Simulation summary

Compound	Space group	System	Theory	Atomic volume [Å³/atom]	observed
Pb4S3Te	Cmmm, No. 65	-	revM06	29.2	-
K2Li2ThO4	C2/m, No. 12	-	r²SCAN	15.9	-
Y2SbSe	R-3m, No. 166	-	PET-OMat-S (machine-learned potential)	27.0	-
BaPdO3	P63/mmc, No. 194	-	LDA	14.1	-
L12 Fe3Ge	-	-	mBEEF	12.0	Fe3Ge (P63/mmc): volume = 12.21 Å³/atom (diffraction)
SrLaAg2Sb2	P-3m1	-	SevenNet-l3i5 (machine-learned potential)	28.4	-
AuSn2Sb	R-3m, No. 166	under biaxial strain of +2% in the (0001) plane	SCAN+rVV10	25.3	-
MgZn2In2Se6	P1, No. 1	under biaxial strain of +2% in the (100) plane	r²SCAN	27.2	-
famatinite (Cu3SbS4)	-	-	r²SCAN+D3(BJ)+SOC	19.0	volume = 19.55 Å³/atom (diffraction)
BaLaPd2P2	P-3m1, No. 164	-	HSE06	22.6	-
Ti3MoC4	R-3m, No. 166	-	HSE06	10.0	-
ZnPtSn	F-43m	-	LDA	18.9	-
LaInS2	R-3m, No. 166	-	PBEsol	27.6	-
Al3NP2	Imm2, No. 44	-	r²SCAN	16.5	-
TiPt2	Immm	-	PBEsol	15.0	-
BaWSe4	I41/amd	-2% biaxial strain in the (001) plane	PET-OMat-S+D3(BJ) (machine-learned potential)	34.3	-
TiGaSi	Cmcm, No. 63	at 3 GPa	HSE06	14.5	-
Ca2LaNbO6	R3	-1% biaxial strain in the (0001) plane	PBEsol	14.0	-
half-Heusler VCoGe	-	-	PBEsol	13.5	-
Sn2Ge4SiC	Fmm2, No. 42	+0.8% [001] uniaxial strain	GFN1-xTB (tight binding)	22.1	-
La4Cd3Ga	R-3m	-	PBEsol	28.0	-
Sc2AlIn	Fm-3m	-	LDA	19.6	-
La2YO3	P-3m1, No. 164	under biaxial strain of +1.2% in the (0001) plane	PBEsol	15.6	-
rock-salt CaO	Fm-3m	-1.6% uniaxial strain along [110]	PBEsol	13.5	unstrained CaO (Fm-3m): volume = 13.91 Å³/atom (diffraction)
orthorhombic OsB2	Pmmn, No. 59	under biaxial strain of -1% in the (001) plane	TPSS	9.0	unstrained OsB2 (Pmmn): volume = 9.14 Å³/atom (diffraction)
Nb3Fe2Pd	P4/mmm, No. 123	-	MACE-MPA-0 (machine-learned potential)	15.3	-
Zn4Sn3GeN8	P1	-	HSE12s	12.8	-
Sc2RuIn	P4/mmm, No. 123	at 4.5 GPa	r²SCAN	18.6	Sc2RuIn (P4/mmm) at ambient pressure: volume = 19.23 Å³/atom (293 K, diffraction)
Cu2GaAlSeS3	P1, No. 1	-	LDA	18.5	-
CsNa2BiBr6	R3, No. 146	under biaxial strain of +1.2% in the (0001) plane	WC	35.8	-
MgCu2SiS2Te2	C2, No. 5	-	PBEsol	22.3	-
CaMg2H6	P4/mmm, No. 123	-	AM05+SOC	11.8	-